DFT results

Al4P2AsSb (Pmm2), -1% isotropic strain within the (010) plane | DFT (PBEsol) | min. optical phonon freq. at Γ (imag. as negative) 66.05 cm^-1
CdZn4Se5 (I-4m2), uniaxially strained by -3% along [001], zero transverse strain | DFT (PBE) | calculated minimum direct band gap 1.046 eV [measured: Cd0.2Zn0.8Se (alloy, zincblende, F-43m): band gap = 2.37 eV (film, 300 K, spectroscopic ellipsometry)]
HfZr6CN6 (Cm), +1.5% isotropic strain within the (100) plane | DFT-LDA | volume 11.9 Å3/atom
Ga5P4As (R3m), uniaxial strain ∥ [1-100]: +0.8% | SevenNet-l3i5 (machine-learned potential) | E(ε) − E(0) 0.424 meV atom⁻¹ | uniaxial normal stress (compression negative) 0.795 GPa
IrCoAl4 (Cmmm) | DFT (PBEsol) | lattice parameter a 5.417 Å | b-axis lattice constant 8.380 Å | lattice constant c 4.169 Å | density ρ 6.301 g/cm³ | average nearest-neighbor distance ⟨dNN⟩ 2.475 Å | shortest center-to-vertex distance in the Ir coordination polyhedron 2.495 Å
Al4As3P (P3m1) | AM05 | volume 22.4 Å3/atom
MoRu2Al (Fm-3m) | SevenNet-l3i5 (machine-learned potential) | volume 14.3 Å3/atom
Co2PdSi6 (P-3m1) | r2SCAN meta-GGA | DOS within ~0.2 eV of EF 0.233 states/eV per atom
CuSn3O4 (P4mm) | DFT-LDA | volume 15.4 Å3/atom
Sn2FeNbO6 (P4/mmm) | HSE03 | max. atomic spin moment ms 4.233 Bohr magnetons
Ge3Si3N8 (Pm), +1.6% isotropic strain within the (010) plane | DFT (PBEsol) | E(ε) − E(0) 8.295 meV atom⁻¹ | average in-plane stress (σxx + σyy)/2 (tensile > 0) 7.358 GPa
H2CoO2 (P-3m1), -1.5% biaxial strain in the (0001) plane | LDA+U | magnetic moment per atom 0.60 Bohr magnetons per atom
PtNiAl4 (I422) | r2SCAN meta-GGA (remark: doubtful: it includes the strain energy of another functional's geometry) | heat of formation -0.59 eV atom⁻¹
CsCl-type LiAg (Pm-3m) | DFT (PBEsol) (remark: without LO-TO splitting) | highest Γ-point phonon frequency 340 cm^-1
VPtNi (Pmmm), -3% isotropic strain within the (001) plane | DFT (PBE) | DOS within ~0.2 eV of EF 0.734 states/eV per atom
wurtzite BP | DFT (PBE) | transverse sound velocity vt of the polycrystalline aggregate 7.417 km/s | ΘD (elastic) 1064 K [measured: BP (F-43m): Debye temperature = 982 K]
AlN (F-43m) | HSE06 hybrid DFT | calculated minimum direct band gap 5.322 eV [measured: AlN (F-43m): smallest direct gap = 5.93 eV (film, spectroscopic ellipsometry)]
In3GaP2As2 (P-4m2) | r2SCAN meta-GGA | volume 25.6 Å3/atom
NiO (Fm-3m) | DFT-LDA (remark: not the ground state) | magnetic moment per atom 0.26 Bohr magnetons per atom
TaReSe4, atomically thin sheet | DFT (PBEsol) | electron affinity χ 4.05 eV
InBi (Pmmn) | DFT-LDA | Fermi-level density of states 0.427 states/eV per atom | average Fermi velocity 10.70 10⁵ m/s
Zn3S2Se (I-4m2) | r2SCAN meta-GGA | effective mass of electrons 0.17 m_e
rock-salt PbTe (Fm-3m), -0.5% biaxial strain in the (001) plane | GW (G0W0@PBEsol) | calculated electronic band gap 1.03 eV [measured: unstrained PbTe (Fm-3m): band gap = 0.3 eV (approximate)]
zincblende SnC (F-43m) | WC | volume 16.4 Å3/atom